HSE06@PBE gives the (010) surface of Ga3PAs2 (Imm2) (5.9 Å film) a conduction band minimum below the vacuum level of 4.59 eV.
PBE+D3(BJ) gives a two-dimensional crystal of monoclinic BiSbTe<sub>3</sub> (P2/m) (2 layers) a conduction band minimum below the vacuum level of 4.35 eV.
GGA-PBE gives the neutral Vac<sub>C</sub> defect in rhombohedral C<sub>2</sub>HfTa (R-3m) (28-atom cell, from the pure elements) (remark: doubtful: it includes the strain energy of another functional's geometry) a defect formation enthalpy ΔH<sub>f</sub> of 1.11 eV.
r²SCAN predicts that the F<sub>O</sub> defect (next to 2 Al and 1 Sc) in orthorhombic Al<sub>2</sub>GaO<sub>6</sub>Sc (Imm2) (1 in 24) has a lattice parameter a of 5.178 angstrom, a lattice parameter b of 7.432 angstrom, a cell length c of 4.890 angstrom, an avg. dopant–NN distance (3 neighbors) of 2.099 angstrom and an atomic volume change ΔΩ/Ω<sub>0</sub> of 0.896 %.
GGA-PBEsol gives cubic GaInPt (F-43m) a density of states N(E) averaged over approximately E<sub>F</sub> ± 0.4 eV of 0.432 states/eV per atom.
GGA-PBE predicts that the Cl<sub>O</sub> defect in orthorhombic Cu<sub>2</sub>O<sub>2</sub>Sr (Fddd) (1 in 12) (remark: doubtful: the moment doesn't fit the electron count, so bands are partly filled on this k-mesh) has a theoretical largest gap near E<sub>F</sub> of 0.864 eV and a theoretical E<sub>LUMO</sub> − E<sub>HOMO</sub> of 0.000 eV. As measured, undoped Cu2O2Sr (tetragonal, I41/amd) has a band gap of 3.3 eV (direct).
SevenNet-0 (machine-learned potential) gives MnP-type GePt a mean atomic volume of 16.9 Å³ per atom. In the lab, it shows a volume of 16.14 Å³/atom (diffraction).
SevenNet-0 (machine-learned potential) gives the neutral O<sub>i</sub> defect in tetragonal Cu<sub>2</sub>OSe (P-4m2) (32-atom cell, from the pure elements) a defect formation enthalpy ΔH<sub>f</sub> of -0.14 eV.